Lu2CI2 (R-3m) / HSE06+D3 / atomic volume 24.2 Å^3/atom
Zr3Ba8Sb4O24 (P-3m1) / HSE06 / atomic volume 14.5 Å^3/atom
zinc-blende magnesium monosulfide / HSEsol / atomic volume 22.4 Å^3/atom; vs measured: MgS (Fm-3m): volume 17.61 Å³/atom (diffraction)
ScSe2 (C2/m) / r2SCAN / atomic volume 24.5 Å^3/atom
Pt6SrAs2 (Pa-3) / r2SCAN / atomic volume 18.4 Å^3/atom
Pb2B2O5 (P1) / r2SCAN+rVV10 / atomic volume 13.2 Å^3/atom
ThNCl (thorium nitride chloride) (P4/nmm) / r2SCAN+rVV10 / atomic volume 19.2 Å^3/atom
FeLaSi (P4/nmm) / r2SCAN / atomic volume 20.6 Å^3/atom
Rb6KO (C2/c) / r2SCAN / atomic volume 67.1 Å^3/atom
GeSb2Se4 (R3m) / vdW-DF-cx / atomic volume 25.2 Å^3/atom
PtMgSm2O6 (P2_1/c) / r2SCAN / atomic volume 11.9 Å^3/atom
LaCO (C2/m) / r2SCAN+rVV10 / atomic volume 17.1 Å^3/atom
scheelite-type AgTcO4 (I41/a) / r2SCAN+rVV10 / atomic volume 13.1 Å^3/atom; vs measured: volume 13.84 Å³/atom (100 K, diffraction)
MoTeS (P-3m1) / r2SCAN+D4 / atomic volume 21.8 Å^3/atom
InScS3 (R3c) / r2SCAN+rVV10 / atomic volume 21.6 Å^3/atom
MgRb2Te2 (Ibam) / r2SCAN / atomic volume 41.2 Å^3/atom
V3Pb2O9 (Cc) / r2SCAN+U / atomic volume 13.7 Å^3/atom; vs measured: V3Pb2O9 (P1): volume 13.55 Å³/atom (293 K, diffraction)
ScGdS3 (Pnma) / r2SCAN / atomic volume 21.6 Å^3/atom; vs measured: volume 21.24 Å³/atom (diffraction)
FeMgP (P4/nmm) / r2SCAN / atomic volume 14.7 Å^3/atom
pyrite-type MgSe2 (Pa-3) / r2SCAN+rVV10 / atomic volume 22.3 Å^3/atom
Ir3Ru (I4/mmm) / r2SCAN / atomic volume 14.0 Å^3/atom
ringwoodite (dimagnesium silicate) / r2SCAN / atomic volume 9.4 Å^3/atom; vs measured: volume 9.36 Å³/atom (diffraction)
Rb2Se3 (Cmc21) / r2SCAN+rVV10 / atomic volume 33.0 Å^3/atom; vs measured: volume 34.02 Å³/atom (diffraction)
PtCaGe2 (Immm) / r2SCAN / atomic volume 19.7 Å^3/atom